{"formula": "wurtzite zinc selenide", "sg": "P6₃mc, #186", "xc": "HSE06", "calculated smallest direct gap [eV]": 2.301, "experiment": "band gap = 2.83 eV (wurtzite)"}
{"formula": "ordered Sn₀.₁₂₅Ge₀.₈₇₅Se", "sg": "Cm, #8", "case": "(001) biaxial strain, ε = +2.4%", "xc": "PBE0@PBE", "calculated smallest direct gap [eV]": 2.361}
{"formula": "ScZnAlO₄", "sg": "R3m, #160", "case": "(0001) biaxial strain, ε = -1%", "xc": "PBE", "calculated smallest direct gap [eV]": 3.157}
{"formula": "lead selenite (PbSeO₃)", "case": "two-dimensional crystal", "xc": "HSE06@PBE", "calculated smallest direct gap [eV]": 2.476}
{"formula": "WMo₂S₄TeSe", "case": "two-dimensional crystal", "xc": "PBE0@PBE", "calculated smallest direct gap [eV]": 2.921}
{"formula": "ScInGa₂O₆", "sg": "R3, #146", "case": "P = 12 GPa", "xc": "mBJ", "calculated smallest direct gap [eV]": 5.427}
{"formula": "wurtzite indium nitride", "xc": "HSEsol", "calculated smallest direct gap [eV]": 0.653, "experiment": "band gap = 0.69 eV"}
{"formula": "wurtzite indium phosphide", "sg": "P6₃mc, #186", "xc": "PW91", "calculated smallest direct gap [eV]": 0.448, "experiment": "InP (P63mc): band gap = 1.42 eV (nanostructure, 300 K, photoluminescence)"}
{"formula": "tin dioxide (SnO₂)", "sg": "Pbca, #61", "xc": "HSE06", "calculated smallest direct gap [eV]": 2.948, "experiment": "SnO2 (P42/mnm): band gap = 3.7 eV (n-type)"}
{"formula": "cotunnite-type TiO2", "sg": "Pnma", "xc": "HSEsol", "calculated smallest direct gap [eV]": 3.366, "experiment": "TiO2 (anatase, I41/amd): smallest direct gap = 3.98 eV (experiment quoted from earlier work)"}
{"formula": "Zr₂GeSiO₈", "sg": "Cmm2, #35", "xc": "PBE", "calculated smallest direct gap [eV]": 2.467}
{"formula": "ScTlS₂", "sg": "P6₃/mmc, #194", "case": "(101̄0) biaxial strain, ε = +1.2%", "xc": "PBE", "calculated smallest direct gap [eV]": 1.719}
{"formula": "ordered W₀.₅Mo₀.₅S₂", "case": "two-dimensional crystal, ε_yy = +3%, other strain components zero, y in-plane and ⊥ shortest lattice vector", "xc": "HSE06", "calculated smallest direct gap [eV]": 2.167}
{"formula": "low cristobalite (silica)", "xc": "PBEsol", "calculated smallest direct gap [eV]": 5.512, "experiment": "SiO2 (P42/mnm): optical gap = 8.75 eV (single crystal, 290 K, optical absorption threshold)"}
{"formula": "TiSi₂O₆", "sg": "C222, #21", "case": "P = 6 GPa", "xc": "HSE06", "calculated smallest direct gap [eV]": 6.284}
{"formula": "InGa₅P₃As₃", "sg": "Cm, #8", "case": "(001) biaxial strain, ε = -0.75%", "xc": "GW (G0W0@PBE)", "calculated smallest direct gap [eV]": 1.447}
{"formula": "ordered AlP₀.₅As₀.₅", "sg": "R3m, #160", "case": "under biaxial strain of +1% in the (0001) plane, other dimensions fixed", "xc": "GW (G0W0@PBE)", "calculated smallest direct gap [eV]": 2.958}
{"formula": "RbO₃Br", "sg": "R3m, #160", "case": "lattice parameters set to CsO₃Br values", "xc": "HSE06", "calculated smallest direct gap [eV]": 5.590}
{"formula": "KBe₂BO₃H₂", "sg": "R32, #155", "case": "lattice parameters set to KBe₂BO₃F₂ values", "xc": "HSE06@PBE", "calculated smallest direct gap [eV]": 6.204}
{"formula": "monoclinic hafnium oxide", "sg": "P2₁/c, #14", "xc": "PBE", "calculated smallest direct gap [eV]": 4.153, "experiment": "smallest direct gap = 5.61 eV (monoclinic, powder, 300 K, diffuse reflectance)"}
{"formula": "WMo₃Se₂Te₆", "sg": "Cm, #8", "case": "-1.5% [010] uniaxial strain", "xc": "rev-vdW-DF2", "calculated smallest direct gap [eV]": 0.903}
{"formula": "ordered InSb₀.₂₅As₀.₇₅", "sg": "P4̄3m, #215", "xc": "r2SCANh", "remark": "doubtful: the run may have ended in a false, metastable or unconverged electronic or spin state", "calculated smallest direct gap [eV]": 0.212}
{"formula": "SnSSe", "sg": "Cc, #9", "case": "+1.6% [010] uniaxial strain", "xc": "LDA", "calculated smallest direct gap [eV]": 1.378}
{"formula": "ordered Sn₀.₁₂₅Ge₀.₁₂₅Si₀.₇₅", "sg": "R3m, #160", "xc": "HSE06", "calculated smallest direct gap [eV]": 0.845}
{"formula": "Na3LiS4", "sg": "P-3m1", "case": "-2.4% biaxial strain in the (0001) plane", "xc": "HSE06@PBE", "calculated smallest direct gap [eV]": 2.280}
{"formula": "AlB₃N₄", "sg": "P6̄m2, #187", "xc": "PBE0", "calculated smallest direct gap [eV]": 4.509}
{"formula": "Al3PAs2", "sg": "P3m1", "case": "+1.2% biaxial strain in the (0001) plane", "xc": "r2SCAN", "calculated smallest direct gap [eV]": 2.539}
{"formula": "LiAsF6", "sg": "R-3", "case": "-2% uniaxial strain along [11-20]", "xc": "PBE0@PBE", "calculated smallest direct gap [eV]": 8.399}
{"formula": "ordered Sn₀.₂Si₀.₈C", "sg": "I4̄m2, #119", "case": "[110], [001] shear strain component = +2.25%", "xc": "GFN1-xTB (tight binding)", "calculated smallest direct gap [eV]": 2.137}
{"formula": "Ge₂NBr", "sg": "Pmn2₁, #31", "case": "lattice parameters set to Ge₂NCl values", "xc": "HSE06@PBE", "calculated smallest direct gap [eV]": 1.294}
{"formula": "ordered AlSe₀.₂₅S₀.₇₅", "sg": "P3m1, #156", "xc": "HSE06@PBE", "calculated smallest direct gap [eV]": 3.147}
{"formula": "HfSnSSe3", "case": "sheet", "xc": "r2SCAN", "calculated smallest direct gap [eV]": 0.921}